DFT results

Cs2SiF6 (cesium silicofluoride) in No. 225, -1% biaxial strain in the (111) plane
functional: GGA-PBEsol
theoretical bandgap: 7.25 eV

Al1 Co1 Pt1 in No. 194
functional: MACE-MPA-0 (machine-learned potential)
VRH shear modulus G: 73.72 GPa
Hill-averaged Young's modulus: 198.8 GPa
total-energy difference E − E_C2/m: 58.93 meV per atom
Poisson's ratio (Voigt–Reuss–Hill average): 0.348
polycrystalline longitudinal elastic wave velocity vl: 5.214 km/s
transverse elastic wave velocity in the polycrystal: 2.516 km/s

Ir2Al3 in I4/mmm, on the lattice of Co2Al3
functional: WC
N(E) within ~0.2 eV of EF: 0.573 states/eV per atom

K2NiF4-type dicalcium germanate in No. 139, +0.75% biaxial strain in the (001) plane
functional: HSE
average volume per atom: 11.8 A^3/atom
experiment: unstrained Ca2GeO4 (Pnma): volume = 14.46 Å³/atom (295 K, diffraction)

Co1 Ni1 Pt1 Ta1 in No. 216
functional: BLYP
average volume per atom: 14.1 A^3/atom

Se1 Sn2 Te1 in No. 8
functional: rev-vdW-DF2
average volume per atom: 29.9 A^3/atom

C3 Ge2 S3 Si1 Zn3 in No. 159
functional: r²SCAN
theoretical density: 4.715 g/cm^3
mean nearest-neighbor separation: 2.057 Å
a-axis length: 5.842 Å
length of lattice vector c: 11.96 Å

CaSn2Se3 in Immm
functional: SCAN
directionally averaged hole effective mass (harmonic mean): 0.134 m₀